Computed values

We ran r²SCAN+rVV10 on triclinic B<sub>2</sub>CO<sub>6</sub>Sb (P1) and found that its magnetic moment per atom is 0.00 μB/atom.

When monoclinic OSeV (C2/m) is calculated with HSE06+D3, the magnetic moment per atom is 0.35 μB/atom.

We ran r²SCAN+DMFT at 600 K with a fixed double counting on orthorhombic NO<sub>5</sub>Ti<sub>4</sub> (I2<sub>1</sub>2<sub>1</sub>2<sub>1</sub>) (double counting: fixed, bands: r2scan, kelvin: 600) and found that its minimum of the magnetic-ion character at the VBM and at the CBM (DMFT, 0 if gapless or if the gap is set by a wide band) is 0.00 %.

We ran r²SCAN+U on Lu2NiO4 (P21/c) (remark: the magnetic order is undecided) and found that its highest magnetic moment on any atom is 1.68 μB, its μ_0M_s is 0.00 T and its energy change from FM to the most stable non-FM ordering is -0.1 meV per magnetic atom.

We ran r²SCAN+rVV10 on monoclinic NbP<sub>2</sub>Se<sub>7</sub> (C2/m) and found that its cell volume per atom is 26.6 Å³ per atom.

We ran r²SCAN+U on orthorhombic Cu<sub>2</sub>GeMnO<sub>4</sub> (Pmn2<sub>1</sub>) and found that its calculated density is 5.41 g cm⁻³ and its energy above the convex hull of competing phases is 103 meV/atom.

We ran HSE on ScMgCF (P63mc) and found that its calculated minimum direct band gap is 2.79 eV.

We ran r²SCAN+U on cubic CuF<sub>6</sub>KNi (F-43m) and found that its highest magnetic moment on any atom is 1.61 μB, its μ_0M_s is 0.00 T and its energy change from FM to the most stable non-FM ordering is -303 meV per magnetic atom.

We ran r²SCAN on the (10-12) surface of trigonal Ge<sub>2</sub>O<sub>6</sub>Pb (P-31m) and found that its surface energy per unit area is 1.20 J/m².

When hexagonal OSr (P6<sub>2</sub>22) is calculated with r²SCAN, the cell volume per atom is 18.8 Å³ per atom. In the lab, OSr (Fm-3m) shows a volume of 17.19 Å³/atom (298 K, diffraction).

We ran G0W0 from HSE06 with spin-orbit coupling on Bi4PoTe4Se (C2/m) (start: HSE06) and found that its classification margin from one-shot GW is 0.57 eV, its E<sub>inv</sub> (G0W0, negative for inverted bands) is -0.57 eV and its lasting inversion energy from one-shot GW is -0.57 eV.

When orthorhombic Rb<sub>3</sub>SbTe<sub>4</sub> (Cmc2<sub>1</sub>) is calculated with r²SCAN+rVV10, the calculated minimum direct band gap is 0.76 eV.